| formula | space group | system | method | remark | result | measured |
|---|---|---|---|---|---|---|
| CaTi₂O₅ | Pmmn | - | MACE-MPA-0 (machine-learned potential) | - | formation enthalpy -3.28 eV per atom | - |
| delta-TiH₂(1 1 0) slab | Fm3̄m | 4.7 Å thick layer | DFT-PBE | - | electron work function 3.27 eV | - |
| AuNiSn | I4/mmm | - | DFT-PBEsol | - | calculated E_g 0.00 eV | - |
| HgP₄(0 1 0) slab | P2₁/c | 10.4 Å thick layer | DFT-PBEsol | - | specific surface energy 0.64 J m⁻² | - |
| FeCoB2 | Pmn21 | (100) surface, 4.5 Å film | DFT-PBE | - | calculated E_g 0.00 eV | - |
| NiPdPt₄Ge₃ | Pm | - | AM05 | - | DOS within ~0.4 eV of E_F 0.288 states/eV per atom | - |
| TaGe₂(0 0 1) slab | Fddd | 4.4 Å thick layer | DFT-PBE | - | electron work function 4.10 eV | - |
| SnPtS₄(1 1 0) slab | Imma | 10.2 Å thick layer | PBE0@PBE | - | conduction band minimum below the vacuum level 4.80 eV | - |
| B2 TiRu | Pm-3m | W substituting for Ti, 25% W | DFT-PBE | doubtful | DOS within ~0.4 eV of E_F 0.837 states/eV per atom | - |
| cubic BaZrO₃ | - | - | DFT-PBEsol | - | a 4.185 Å; ρ 6.266 g/cm³; mean nearest-neighbour distance 2.266 Å; mean separation ⟨d⟩ between zirconium and its 6 closest neighbors 2.092 Å | a = 4.192 Å (cubic perovskite, powder, 300 K, X-ray diffraction), density 6.26 g/cm³ (cubic, theoretical (X-ray) density) |
| W₄SeTe₇ | Cm | - | DFT-HSE06 | doubtful: the step to a band edge, which was taken from another method's bands, may not hold here | calculated largest energy gap near the Fermi level 1.275 eV; calculated energy separation between the highest filled and lowest empty states 1.275 eV | - |
| TiSi₂ | - | thin (001)-oriented layer, thickness ≈ 9 Å, Ta substituted for the outermost Ti | DFT-PBE | - | electron work function 4.17 eV | - |